Simulation summary

monoclinic C1 Hf4 N3 (C2/m), (010) surface plane, 4.8 Å slab
functional: GGA-PBEsol
surface energy γ: 3.44 J/m2

monoclinic ordered MgS₀.₅Te₀.₅ (Cm), (010) surface plane, 4.3 Å slab
functional: HSE
ionization potential: 6.63 eV

tetragonal ordered Cd₀.₅Zn₀.₅Te (P4̄m2)
functional: RPBE
volume per atom: 34.8 A^3/atom

Mn1 P1 S2 Se1, ultrathin sheet
functional: HSE
remark: not the ground state
max. atomic spin moment m_s: 4.438 Bohr magnetons

InGa2P3 (P3m1), (11-20) surface, 7.9 Å film
functional: PBE+D3(BJ)
conduction band minimum below the vacuum level: 3.87 eV

tetragonal In1 Te1 (I4/mcm)
functional: LDA
volume per atom: 29.7 A^3/atom
experiment: In1 Te1 (Fm-3m): volume 29.22 Å³/atom (diffraction)

CrSb2 (Pnnm), (010) surface, 3.4 Å film
functional: GGA-PBEsol
remark: not the ground state
N(E) within ~0.2 eV of E_F: 0.849 states/eV per atom
spin polarization around the Fermi energy: 16.04 %
max. atomic spin moment m_s: 3.778 Bohr magnetons

tetragonal Al2 Cu1 Ru1 (P4/mmm), (110) surface plane, 6.4 Å slab
functional: r²SCAN
N(E) within ~0.2 eV of E_F: 0.380 states/eV per atom